Q: What does RPBE give for CoTe2 [Pnnm]?
A: The DOS within ~0.2 eV of E_F is 0.802 states/eV per atom, the spin polarisation of the electronic states near the Fermi level is -6.93 % and the highest spin moment of any atom is 0.327 Bohr magnetons.

Q: What does LDA give for A15 V3Ge [Pm-3n]?
A: The DOS within ~0.2 eV of E_F is 1.516 states/eV per atom.

Task: estimate the PBEsol result for molybdenum.
Answer: DOS within ~0.2 eV of E_F 0.601 states/eV per atom, mean magnitude of the group velocity on the Fermi surface 8.260 10⁵ m/s, Drude plasma energy ħω_p averaged over directions 8.870 eV and product of resistivity and electron mean free path, averaged over directions 5.811 10⁻¹⁶ Ω m²
As measured, it has a plasma energy of 7.46 eV (by Drude fit to optical constants). As measured, Mo (Im-3m) has a product of resistivity and mean free path of 6.2 10⁻¹⁶ Ω m² (film, 295 K, by Fuchs' model, Fuchs-Sondheimer fit of resistivity against thickness).

Q: What does PBEsol give for WTaN2 [P3m1]?
A: The DOS within ~0.2 eV of E_F is 0.756 states/eV per atom, the mean magnitude of the group velocity on the Fermi surface is 2.775 10⁵ m/s, the Drude plasma energy ħω_p averaged over directions is 4.153 eV, the intraband plasma frequency ω_p (E ∥ ab) is 4.392 eV, the intraband plasma frequency ω_p (E ∥ c) is 3.627 eV and the product of resistivity and electron mean free path, averaged over directions is 9.422 10⁻¹⁶ Ω m².

Task: estimate the r2SCAN result for NiCuAl2 [P4/mmm].
Answer: DOS within ~0.2 eV of E_F 0.222 states/eV per atom, mean magnitude of the group velocity on the Fermi surface 9.121 10⁵ m/s, polycrystalline shear modulus in the Voigt-Reuss-Hill approximation 75.53 GPa, Young's modulus E in the Hill approximation 195.1 GPa, single-crystal elastic constant C11 205.5 GPa and single-crystal elastic constant C12 132.6 GPa

Q: What does LDA (VWN) give for sodium [Im-3m]?
A: The DOS within ~0.2 eV of E_F is 0.457 states/eV per atom, the mean magnitude of the group velocity on the Fermi surface is 10.71 10⁵ m/s, the Drude plasma energy ħω_p averaged over directions is 6.040 eV and the product of resistivity and electron mean free path, averaged over directions is 14.00 10⁻¹⁶ Ω m².
As measured, Na (Im-3m) has a plasma energy of 5.91 eV (from optical plasma edge, core polarisation neglected).

Q: What does PBEsol give for YGa2 [P6/mmm] (constrained to the YSi2 lattice)?
A: The DOS within ~0.2 eV of E_F is 0.418 states/eV per atom and the mean magnitude of the group velocity on the Fermi surface is 6.192 10⁵ m/s.

Task: estimate the r2SCAN result for TiCd [P4/nmm].
Answer: DOS within ~0.2 eV of E_F 0.553 states/eV per atom

Q: What does PBEsol give for Mg2Ni3N [R-3m]?
A: The DOS within ~0.2 eV of E_F is 0.486 states/eV per atom, the polycrystalline shear modulus in the Voigt-Reuss-Hill approximation is 56.34 GPa, the Young's modulus E in the Hill approximation is 149.5 GPa, the single-crystal elastic constant C11 is 248.2 GPa, the single-crystal elastic constant C12 is 107.1 GPa and the single-crystal elastic constant C13 is 85.36 GPa.

Task: estimate the r2SCAN result for W2Ta [P-3m1].
Answer: DOS within ~0.2 eV of E_F 0.429 states/eV per atom, Drude plasma energy ħω_p averaged over directions 7.108 eV, intraband plasma frequency ω_p (E ∥ ab) 7.095 eV, intraband plasma frequency ω_p (E ∥ c) 7.136 eV, product of resistivity and electron mean free path, averaged over directions 9.173 10⁻¹⁶ Ω m² and product of resistivity and electron mean free path in the ab plane 9.214 10⁻¹⁶ Ω m²

Q: What does optB88-vdW give for rock-salt zirconium mononitride (under 10 GPa)?
A: The DOS within ~0.2 eV of E_F is 0.327 states/eV per atom, the mean magnitude of the group velocity on the Fermi surface is 10.31 10⁵ m/s, the Drude plasma energy ħω_p averaged over directions is 8.902 eV and the product of resistivity and electron mean free path, averaged over directions is 6.556 10⁻¹⁶ Ω m².
In the lab, ZrN (Fm-3m) shows a plasma energy of 7.66 eV (film, 295 K, Drude-Lorentz fit to published optical spectra).

Task: estimate the PBE result for L12 MgAg3 (-1.6% (001) biaxial strain).
Answer: DOS within ~0.2 eV of E_F 0.282 states/eV per atom, mean magnitude of the group velocity on the Fermi surface 12.22 10⁵ m/s and direction-averaged in-plane stress σ_ip (positive for tension) -0.939 GPa

Q: What does r2SCAN give for AgSb [P3m1] (remark: doubtful)?
A: The DOS within ~0.2 eV of E_F is 0.380 states/eV per atom and the mean magnitude of the group velocity on the Fermi surface is 9.078 10⁵ m/s.

Q: What does optB88-vdW give for WMoC [R3m]?
A: The DOS within ~0.2 eV of E_F is 0.499 states/eV per atom and the mean magnitude of the group velocity on the Fermi surface is 5.742 10⁵ m/s.

Q: What does PBE+D3 give for B2 AuZn [Pm-3m] (uniaxially strained by -0.5% along [111])?
A: The DOS within ~0.2 eV of E_F is 0.238 states/eV per atom, the mean magnitude of the group velocity on the Fermi surface is 15.24 10⁵ m/s, the Drude plasma energy ħω_p averaged over directions is 9.416 eV, the intraband plasma frequency ω_p (E ∥ ab) is 9.383 eV, the intraband plasma frequency ω_p (E ∥ c) is 9.482 eV and the product of resistivity and electron mean free path, averaged over directions is 8.229 10⁻¹⁶ Ω m².

Q: What does LDA give for fcc calcium?
A: The DOS within ~0.2 eV of E_F is 1.303 states/eV per atom, the mean magnitude of the group velocity on the Fermi surface is 3.400 10⁵ m/s, the Drude plasma energy ħω_p averaged over directions is 3.810 eV and the product of resistivity and electron mean free path, averaged over directions is 11.70 10⁻¹⁶ Ω m².

Task: estimate the PBE result for gold.
Answer: DOS within ~0.2 eV of E_F 0.292 states/eV per atom, mean magnitude of the group velocity on the Fermi surface 13.27 10⁵ m/s, polycrystalline shear modulus in the Voigt-Reuss-Hill approximation 18.49 GPa, Young's modulus E in the Hill approximation 53.13 GPa, single-crystal elastic constant C11 154.8 GPa and single-crystal elastic constant C12 133.1 GPa
Measurements on it find a shear modulus of 28 GPa (fcc, 293 K), a Young's modulus of 78 GPa (isotropic), a C11 of 186 GPa (single crystal, 298 K, adiabatic) and a C12 of 161 GPa (single crystal, 298 K).

Task: estimate the AM05 result for L21 ScPd2In.
Answer: DOS within ~0.2 eV of E_F 0.497 states/eV per atom and mean magnitude of the group velocity on the Fermi surface 6.424 10⁵ m/s

Task: estimate the PBE result for TiTa2N3 [P-6m2].
Answer: DOS within ~0.2 eV of E_F 0.456 states/eV per atom

Task: estimate the BLYP result for rutile iridium dioxide (+2.4% (001) biaxial strain).
Answer: DOS within ~0.2 eV of E_F 0.601 states/eV per atom, strain-induced change in total energy 15.07 meV/atom and direction-averaged in-plane stress σ_ip (positive for tension) 8.803 GPa

Q: What does PW91 give for Pt2Al3 [P-3m1] (+1.5% (0001) biaxial strain)?
A: The DOS within ~0.2 eV of E_F is 0.184 states/eV per atom, the strain-induced change in total energy is 6.100 meV/atom and the direction-averaged in-plane stress σ_ip (positive for tension) is 4.015 GPa.

Q: What does LDA give for cobalt aluminide [Pm-3m] (constrained to the IrAl lattice)?
A: The DOS within ~0.2 eV of E_F is 0.727 states/eV per atom, the mean magnitude of the group velocity on the Fermi surface is 2.639 10⁵ m/s and the highest spin moment of any atom is 0.000 Bohr magnetons.

Task: estimate the r2SCAN result for β-lithium aluminide [Fd-3m].
Answer: DOS within ~0.2 eV of E_F 0.133 states/eV per atom

Q: What does LDA give for IrRhPt2 [P3m1]?
A: The DOS within ~0.2 eV of E_F is 1.409 states/eV per atom and the mean magnitude of the group velocity on the Fermi surface is 3.550 10⁵ m/s.

Task: estimate the PBE result for fluorite-type AuIn2 (under 1 GPa).
Answer: DOS within ~0.2 eV of E_F 0.342 states/eV per atom and mean magnitude of the group velocity on the Fermi surface 11.43 10⁵ m/s

Task: estimate the PBE result for auricupride (AuCu3).
Answer: DOS within ~0.2 eV of E_F 0.314 states/eV per atom and mean magnitude of the group velocity on the Fermi surface 8.470 10⁵ m/s

Task: estimate the LDA result for full-Heusler LuPd2Sn.
Answer: DOS within ~0.2 eV of E_F 0.438 states/eV per atom and mean magnitude of the group velocity on the Fermi surface 5.715 10⁵ m/s

Q: What does PW91+SOC give for alpha-Sn [Fd-3m] (+2% uniaxial strain along [111])?
A: The DOS within ~0.2 eV of E_F is 0.076 states/eV per atom.

Task: estimate the r2SCAN result for Sr2CaN2 [I4/mmm].
Answer: DOS within ~0.2 eV of E_F 0.576 states/eV per atom

Q: What does PBE give for rock-salt YSe [Fm-3m]?
A: The DOS within ~0.2 eV of E_F is 0.521 states/eV per atom, the mean magnitude of the group velocity on the Fermi surface is 8.116 10⁵ m/s, the polycrystalline shear modulus in the Voigt-Reuss-Hill approximation is 31.10 GPa, the Young's modulus E in the Hill approximation is 82.51 GPa, the single-crystal elastic constant C11 is 193.5 GPa and the single-crystal elastic constant C12 is 22.11 GPa.

Task: estimate the PBEsol result for TaWCo6 [P-6m2].
Answer: DOS within ~0.2 eV of E_F 0.941 states/eV per atom, polycrystalline shear modulus in the Voigt-Reuss-Hill approximation 148.9 GPa, Young's modulus E in the Hill approximation 382.3 GPa, single-crystal elastic constant C11 502.4 GPa, single-crystal elastic constant C12 204.9 GPa and single-crystal elastic constant C13 171.3 GPa

Q: What does PBEsol give for thallium metal [P6_3/mmc] (under 1 GPa)?
A: The DOS within ~0.2 eV of E_F is 0.399 states/eV per atom, the mean magnitude of the group velocity on the Fermi surface is 11.96 10⁵ m/s, the polycrystalline shear modulus in the Voigt-Reuss-Hill approximation is 6.87 GPa, the Young's modulus E in the Hill approximation is 19.56 GPa, the single-crystal elastic constant C11 is 46.45 GPa and the single-crystal elastic constant C12 is 40.35 GPa.
In the lab, Tl (P63/mmc) at ambient pressure shows a shear modulus of 2.67 GPa, a C11 of 40.8 GPa (single crystal, 300 K) and a C12 of 35.4 GPa (single crystal, 300 K, ultrasonic pulse-echo). In the lab, Tl (hcp, P63/mmc) at ambient pressure shows a Young's modulus of 8 GPa.